DFT results

With DFT-r2SCAN, we obtain for SrLa<sub>2</sub>TaO<sub>6</sub> [R-3, rhombohedral] a density of 6.941 g/cm³, a mean distance to the nearest neighbour of 2.155 Å, a lattice constant a of 6.167 Å, a lattice constant c of 14.00 Å and a mean distance from the Ta site to its 6 nearest neighbours of 2.041 Å.
With DFT-PBEsol, we obtain for YWO<sub>4</sub> [I4<sub>1</sub>/a, tetragonal] (at a pressure of 6 GPa) a volume of 11.6 Å³ per atom.
With DFT-HSE06, we obtain for CaSnTeO<sub>6</sub> [P312, trigonal] (under uniaxial strain of +3% in the [1-100] direction) a mean transverse strain of -0.981 %.
Calculations on Sc4BSb2 [I4/mmm] (-2% biaxial strain in the (100) plane) with DFT-r2SCAN yield a lattice constant c of 14.54 Å, a density of 4.840 g/cm³, a mean distance to the nearest neighbour of 2.451 Å, a shortest distance from B to its first shell of neighbours of 2.233 Å, a longest distance from B to its first shell of neighbours of 2.314 Å and a strain normal to the (100) plane of 0.630 %.
With r2SCAN+D3(BJ), we obtain for NbS2 [R-3m] (-3% uniaxial strain along [11-20], other dimensions held) a mean distance to the nearest neighbour of 2.459 Å, a shortest distance from S to its first shell of neighbours of 2.459 Å and a longest distance from S to its first shell of neighbours of 2.470 Å.
With HISS, we obtain for L12 TiIr<sub>3</sub> [Pm-3m, cubic] (at a pressure of 6 GPa) a density of states within about 0.2 eV of the Fermi level of 0.402 states/eV per atom and a mean Fermi velocity of 6.321 10⁵ m/s.
With DFT (LDA), we obtain for HfZrIr<sub>2</sub>Co<sub>2</sub>Cd<sub>2</sub> [P-4m2, tetragonal] (lattice fixed to that of HfZrIr<sub>2</sub>Co<sub>2</sub>In<sub>2</sub>) a density of states within about 0.2 eV of the Fermi level of 0.419 states/eV per atom.
With DFT-HSE06, we obtain for Ba<sub>4</sub>CdO<sub>5</sub> [I4/m, tetragonal] a density of 6.347 g/cm³, a mean distance to the nearest neighbour of 2.540 Å, a lattice constant a of 8.437 Å, a lattice constant c of 5.452 Å and a mean distance from the Cd site to its 6 nearest neighbours of 2.545 Å.
Calculations on BaYFeNiO<sub>5</sub> [P4mm, tetragonal] with vdW-DF yield a computed band gap of 0.00 eV.
With DFT-r2SCAN, we obtain for CaIn2 [P63/mmc] (+4.5% biaxial strain in the (11-20) plane) a strain normal to the (11-20) plane of -2.374 %.
Calculations on Ta<sub>2</sub>MoWS<sub>8</sub> [Pmm2, orthorhombic] with DFT (LDA) (remark: doubtful: it includes the strain energy of another functional's geometry) yield a formation energy of -1.14 eV per atom.
Calculations on Ga<sub>2</sub>TeSe [P3m1, trigonal] with evGW0@r2SCAN yield a computed smallest direct gap of 1.566 eV. Measurements on GaTe0.5Se0.5 (alloy, monoclinic, C2/m) find a band gap of 1.8 eV (nanostructure, photoluminescence).
With PET-MAD-S 1.6 (machine-learned potential), we obtain for iron monosilicide [Pm-3m, cubic] (+1.5% biaxial strain parallel to (111)) an energy relative to the unstrained cell of 6.848 meV/atom and a mean in-plane stress, positive in tension of 7.023 GPa.
With MACE-MPA-0 (machine-learned potential), we obtain for ZrNi<sub>2</sub>Si<sub>5</sub> [I4/mmm, tetragonal] a volume of 13.6 Å³ per atom.
With DFT-HSE06, we obtain for Na2H4ScO4Cl [P4/nmm] a computed band gap of 6.30 eV.
Calculations on Ta<sub>2</sub>BSe<sub>2</sub> [R-3m, rhombohedral] with MACE-MPA-0 (machine-learned potential) (remark: doubtful: it includes the strain energy of another functional's geometry) yield a formation energy of -0.79 eV per atom.
With PET-OMat-S (machine-learned potential), we obtain for PrAlH<sub>6</sub> [R-3m, rhombohedral] a volume of 9.5 Å³ per atom.
Calculations on C<sub>2</sub>H<sub>10</sub>N<sub>2</sub>Te<sub>5</sub> [P2<sub>1</sub>2<sub>1</sub>2, orthorhombic] with rVV10 yield a formation energy of 0.07 eV per atom.
With DFT-HSE06, we obtain for Ti<sub>3</sub>SiC [Cmcm, orthorhombic] an elastic Debye temperature of 719.9 K.
With DFT-r2SCAN, we obtain for Li3PO4 [Pnma] a lowest optical phonon at the zone centre (negative if imaginary) of 94.50 cm⁻¹.
Calculations on SmFeGa [P4/nmm, tetragonal] (lattice fixed to that of SmFeSi) with DFT-PBEsol yield a mean distance to the nearest neighbour of 2.592 Å and a mean distance from the Ga site to its 4 nearest neighbours of 2.386 Å.
Calculations on AgCuBi<sub>2</sub>O<sub>2</sub>S<sub>2</sub> [P-4m2, tetragonal] with v2-sregTM yield an onset of strong absorption (10 per μm) of 1.858 eV, a reflectance at 589 nm of 36.41 %, a refractive index at 589 nm of 3.848, an extinction coefficient at 589 nm of 0.838, a refractive index at 193 nm of 2.158 and an extinction coefficient at 193 nm of 2.232.
With DFT (LDA), we obtain for C<sub>13</sub>H<sub>10</sub>N<sub>4</sub>Se<sub>5</sub> [C2, monoclinic] (remark: doubtful: it includes the strain energy of another functional's geometry) a formation energy of 0.09 eV per atom.
With DD-r2SCANH, we obtain for GaAlSe<sub>2</sub> [P-6m2, hexagonal] an onset of strong absorption (10 per μm) of 3.899 eV, a reflectance at 589 nm of 20.09 %, a refractive index at 589 nm of 2.625, an extinction coefficient at 589 nm of 0.000, a refractive index at 193 nm of 2.723 and an extinction coefficient at 193 nm of 2.243.